Simulation summary

With PBEsol, we obtain for Na2BaSnO4 (space group P-1) an average volume per atom of 15.5 Å³ per atom.
With PBEsol, we obtain for AlGa3AsP3 (space group R3m) an average volume per atom of 20.8 Å³ per atom.
Calculations on Ga2Al3P3As2 (space group Imm2) with PBE yield an average volume per atom of 21.9 Å³ per atom.
Calculations on thortveitite-type In2Si2O7 with PBE yield an average volume per atom of 12.5 Å³ per atom. In the lab, In2Si2O7 (C2/m) shows a volume of 11.89 Å³/atom (300 K, diffraction).